At the DFT (r2SCAN) level, tetragonal Mn₅FeOsIr₃ (space group #109) shows a largest atomic moment of 3.60 μB, a magnetisation of 0.00 T, a size of the spin polarisation at Fermi level of 0.0 % and a lead of parallel spins over the best other order of -306.3 meV per magnetic atom. At the DFT (r2SCAN) level, tetragonal ThCo₂P₂ (space group #129) (remark: the magnetic order is undecided) shows a largest atomic moment of 0.91 μB, a magnetisation of 0.00 T, a size of the spin polarisation at Fermi level of 0.0 % and a lead of parallel spins over the best other order of -1 meV per magnetic atom. According to r2SCAN+rVV10, hexagonal BaMn(CO₃)₂ (space group #176) has a largest atomic moment of 4.21 μB, a magnetisation of 0.00 T and a lead of parallel spins over the best other order of -13 meV per magnetic atom. According to DFT (r2SCAN), Cs4Mn3F13 (space group P4/mmm) has a largest atomic moment of 3.28 μB, a magnetisation of 0.40 T, a size of the spin polarisation at Fermi level of 100 % and a lead of parallel spins over the best other order of 1 meV per magnetic atom. At the DFT (r2SCAN) level, orthorhombic Ni₄ZnIn (space group #38) shows a largest atomic moment of 0.31 μB, a magnetisation of 0.10 T, a size of the spin polarisation at Fermi level of 46 % and a lead of parallel spins over the best other order of 4 meV per magnetic atom. According to DFT (r2SCAN), cubic KRhO₃ (space group #221) has a largest atomic moment of 1.03 μB, a magnetisation of 0.45 T and a size of the spin polarisation at Fermi level of 62 %. According to DFT (r2SCAN), A15 Zr3Sn (space group Pm-3n) has a largest atomic moment of 0.17 μB, a magnetisation of 0.13 T, a size of the spin polarisation at Fermi level of 17 % and a lead of parallel spins over the best other order of 7 meV per magnetic atom. At the DFT (r2SCAN) level, tetragonal FeTi₃N₃ (space group #123) (remark: the magnetic order is undecided) shows a largest atomic moment of 1.67 μB, a magnetisation of 0.18 T, a size of the spin polarisation at Fermi level of 18 % and a lead of parallel spins over the best other order of 3 meV per magnetic atom. In experiments on Mn2O3 (Pbca), the ordered moment is 3.5 μB (for Mn, 2 K, neutron powder diffraction). According to r2SCAN+U, Mn2O3 (space group C2/m) has a largest atomic moment of 3.26 μB, a magnetisation of 0.00 T and a lead of parallel spins over the best other order of -36 meV per magnetic atom. According to r2SCAN+U, KMoF6 (space group P42/mcm) (remark: the magnetic order is undecided) has a largest atomic moment of 0.53 μB, a magnetisation of 0.09 T and a lead of parallel spins over the best other order of 0.0 meV per magnetic atom. At the r2SCAN+U level, orthorhombic MnFe₂Sn₂O₇(OH)₃ (space group #31) shows a largest atomic moment of 3.91 μB, a magnetisation of 0.00 T and a lead of parallel spins over the best other order of -77.6 meV per magnetic atom. When Mn3N2 (I4/mmm) is measured, the ordered moment is 3.4 μB (for Mn, 11 K, neutron powder diffraction). At the DFT (r2SCAN) level, eta-Mn3N2 (space group I4/mmm) shows a largest atomic moment of 3.39 μB, a magnetisation of 0.00 T, a size of the spin polarisation at Fermi level of 0.0 % and a lead of parallel spins over the best other order of -263.3 meV per magnetic atom. At the DFT (r2SCAN) level, orthorhombic HfMnSi₂ (space group #55) shows a largest atomic moment of 2.10 μB, a magnetisation of 0.00 T, a size of the spin polarisation at Fermi level of 0.0 % and a lead of parallel spins over the best other order of -39 meV per magnetic atom. At the DFT (r2SCAN) level, monoclinic Sm₂MnFeO₆ (space group #14) (remark: 4f moments left out) shows a largest atomic moment of 3.81 μB, a magnetisation of 0.00 T and a lead of parallel spins over the best other order of -104 meV per magnetic atom. According to DFT (r2SCAN), orthorhombic K₂Mn₃Te₄ (space group #72) has a largest atomic moment of 4.32 μB, a magnetisation of 0.00 T and a lead of parallel spins over the best other order of -217.3 meV per magnetic atom. At the DFT (PBE) level, orthorhombic Sc₂TiNi₂Si₃ (space group #63) shows a largest atomic moment of 0.36 μB, a magnetisation of 0.07 T, a size of the spin polarisation at Fermi level of 27 % and a lead of parallel spins over the best other order of 6 meV per magnetic atom.